First-principles data

PtS (platinous sulfide) [P63mc, #186] by r²SCAN -> density ρ 10.01 g/cc, ⟨d_NN⟩ 2.315 Å, unit-cell parameter a 3.570 Å, lattice parameter c 6.829 Å, d_min(Pt–any atom) 2.315 Å; vs experimental value: PtS (cooperite, P42/mmc): density = 10.254 g/cm³ (X-ray)
intermetallic Sr2Rh2Ni [Immm, #71] by r²SCAN -> unit-cell parameter a 4.404 Å, lattice constant b 5.156 Å, lattice parameter c 9.524 Å, density ρ 6.754 g/cc, ⟨d_NN⟩ 2.792 Å
ordered Mg0.5Zn0.25Cd0.25O [P1, #1], P1 ordered phase by r²SCAN -> heat of formation -2.2 eV/atom
yttrium indium oxide (Y9In3O2) [P-3m1, #164] by MACE-MPA-0 (machine-learned potential) -> atomic volume 25 Å³ per atom
BaPdZn3 [Pm-3m] by GGA-PBEsol -> lowest zone-centre optic mode frequency (negative when imaginary) -34.24 cm^-1
intermetallic FePd4 [I4/m, #87], moments aligned in the same direction by GGA-PBEsol -> unit-cell parameter a 6.064 Å, lattice parameter c 3.838 Å, density ρ 11.33 g/cc, ⟨d_NN⟩ 2.694 Å
BaSe2Te [P-421m] by MACE-MPA-0 (machine-learned potential) -> elastic stiffness constant C44 13.18 GPa, Poisson's ratio from the Hill-averaged bulk and shear moduli 0.293, polycrystalline P-wave velocity 2.896 km s⁻¹, transverse acoustic velocity v_T in polycrystalline form 1.566 km s⁻¹, Debye temperature derived from elastic moduli 164.6 K
intermetallic V7Sn [I4/mmm, #139] by r²SCAN (remark: without LO-TO splitting) -> ω_max(Γ) 301 cm^-1
Ga4NAs2P [R3m, #160] by HSE -> DOS near E_F (about ±0.2 eV) 0.032 states/eV per atom
intermetallic ScRhPtSn [I-4m2, #119] by GGA-PBEsol -> heat of formation -0.9 eV/atom
SnMgAs2O8 [C2/m, #12], at the lattice parameters of MgSnP2O8 by DD-PBE0 -> calculated smallest direct gap 5.064 eV
Fe2CoPdNi4 [P4/mmm] by GGA-PBEsol -> DOS near E_F (about ±0.2 eV) 0.797 states/eV per atom, spin polarization near the Fermi level -61.76 %, largest local spin magnetic moment μ_spin 2.962 μ_B, MCA energy (positive for easy-axis anisotropy) 0.017 meV atom⁻¹, E_MCA/V (easy axis positive) 0.248 MJ/m³, orbital part of the moment on the most strongly magnetic element 0.058 μ_B
HgMg5S4Se2 [P3m1, #156] by r²SCAN -> electron effective mass m* 0.27 m_0
ordered Sr0.5Ca0.5F2 [P4/mmm, #123], (001) in-plane biaxial strain of -1% by GGA-PBEsol -> electron effective mass m* 0.55 m_0
molybdenum chromium carbide (MoCr2C) [Cmcm, #63] by r²SCAN -> distance from Mo to its farthest first-shell neighbor 2.930 Å
VMo3Se7Te [P3m1] by r2SCAN+D3(BJ) -> DOS near E_F (about ±0.4 eV) 0.161 states/eV per atom, spin polarization near the Fermi level -14.87 %, largest local spin magnetic moment μ_spin 1.058 μ_B
Sr2Ni4Mg3Zn3 [Cmmm] by r²SCAN -> unit-cell parameter a 5.672 Å, lattice constant b 9.672 Å, lattice parameter c 7.940 Å, density ρ 5.178 g/cc, ⟨d_NN⟩ 2.659 Å
TiNiSi-type CoMnGe, [100], [001] shear strain component = +3.38% by SOGGA -> DOS near E_F (about ±0.4 eV) 0.633 states/eV per atom, spin polarization near the Fermi level -30.12 %, largest local spin magnetic moment μ_spin 3.043 μ_B; vs experimental value: unstrained CoMnGe (Pnma): ordered moment = 3.54 μB (for Mn, 1.2 K, neutron powder diffraction)
cesium palladium sulfide (Cs2PdS2) [Cmc21, #36], (100) in-plane biaxial strain of -3.6% by PET-OMat-S (machine-learned potential) -> atomic volume 29 Å³ per atom
CmCl3 [P63/m, #176] by GGA-PBEsol (remark: without LO-TO splitting) -> ω_max(Γ) 260 cm^-1
cesium rhodium fluoride (Cs3RhF6) [Fm-3m, #225] by GGA-PBEsol -> E − E(C2/m) 8.15 meV atom⁻¹
magnesium vanadium oxide (MgV2O4) [I41/amd, #141], under 10 GPa pressure by r²SCAN -> relative change in volume ΔV/V_0 -4.716 %
intermetallic Hf3VCo4 [P4/mmm, #123] by PBEsol+SOC -> DOS near E_F (about ±0.2 eV) 1.141 states/eV per atom, largest local spin magnetic moment μ_spin 0.916 μ_B, largest magnitude of the atomic orbital moment μ_L 0.051 μ_B
ordered In0.5Al1.5NP [Cmm2, #35] by LDA -> calculated bandgap energy 0.0 eV
intermetallic TiNi5 [C2/m, #12] by HSE -> DOS near E_F (about ±0.2 eV) 0.513 states/eV per atom
C6H10Cl4N4Pd [P-1, #2] by r2SCAN+D3(BJ) -> density ρ 2.093 g/cc, ⟨d_NN⟩ 1.276 Å, unit-cell parameter a 6.944 Å, lattice constant b 7.094 Å, lattice parameter c 7.123 Å, ⟨d_NN⟩ (Pd site, 4-fold coordination) 2.315 Å
intermetallic FeCoMnNi [P2/m, #10] by GGA-PBEsol (remark: not the ground state) -> atomic volume 10 Å³ per atom
intermetallic Ti3Co3RuAl [C2221, #20], [100], [010] shear strain component = +4.5% by r²SCAN (remark: doubtful) -> energy difference ΔE with respect to the unstrained lattice 8.964 meV atom⁻¹, tangential stress 4.816 GPa
intermetallic Pd3Al5 [Pmmm, #47], at the lattice parameters of Ag3Al5 by PBEsol+DMFT -> largest lasting magnetic moment of any d shell in the paramagnetic regime 0.023 μ_B, max. d-shell μ_inst 0.715 μ_B, ratio of the quasiparticle effective mass to the band mass 1.010
Na2SO3 (disodium sulfite) [P21/c, #14], at the lattice parameters of Ag2SO3 by HSE -> calculated bandgap energy 6.5 eV
W2Sc2BC2 [P1, #1] by r²SCAN -> density ρ 8.743 g/cc, ⟨d_NN⟩ 2.147 Å, unit-cell parameter a 5.756 Å, lattice constant b 6.379 Å, lattice parameter c 6.390 Å, ⟨d_NN⟩ (W site, 4-fold coordination) 2.107 Å
ordered Cs0.5Na0.5BiTi2O6 [Amm2, #38] by mBEEF -> calculated bandgap energy 3.1 eV